{"formula": "Sn3Ge3Si2", "sg": "P3m1", "xc": "LDA", "elastic constant C33 [GPa]": 144.6, "elastic constant C44 [GPa]": 35.25, "ν (Hill average)": 0.233, "Vickers hardness (empirical model) [GPa]": 6.259, "longitudinal sound velocity vl (polycrystalline) [km s⁻¹]": 4.788, "shear sound speed (polycrystalline) [km s⁻¹]": 2.824}
{"formula": "Nb2CuSn intermetallic", "sg": "P4/mmm", "xc": "PBEsol", "elastic constant C33 [GPa]": 251.8, "elastic constant C44 [GPa]": 103.2, "direction-averaged Drude plasma frequency [eV]": 5.131, "ab-plane unscreened plasma frequency [eV]": 5.339, "intraband plasma energy for polarisation parallel to the c axis [eV]": 4.689, "direction-averaged ρλ [10⁻¹⁶ Ω m²]": 12.58}
{"formula": "yttrium aluminum oxide YAlO3", "sg": "R32", "xc": "PBEsol", "elastic constant C33 [GPa]": 229.4, "elastic constant C44 [GPa]": 75.29, "ν (Hill average)": 0.313, "longitudinal sound velocity vl (polycrystalline) [km s⁻¹]": 7.708, "shear sound speed (polycrystalline) [km s⁻¹]": 4.024, "Debye temperature (elastic) [K]": 597.0, "experiment": "YAlO3 (Pnma): longitudinal speed of sound = 8.127 km/s (isotropic value from measured K); YAlO3 (perovskite structure, Pnma): transverse speed of sound = 4.57 km/s (polycrystal)"}
{"formula": "LaSc5Al4", "sg": "P4/mmm", "xc": "PBEsol", "elastic constant C33 [GPa]": 80.42, "elastic constant C44 [GPa]": 68.73, "ν (Hill average)": 0.239, "longitudinal sound velocity vl (polycrystalline) [km s⁻¹]": 5.597, "shear sound speed (polycrystalline) [km s⁻¹]": 3.277, "Debye temperature (elastic) [K]": 394.0}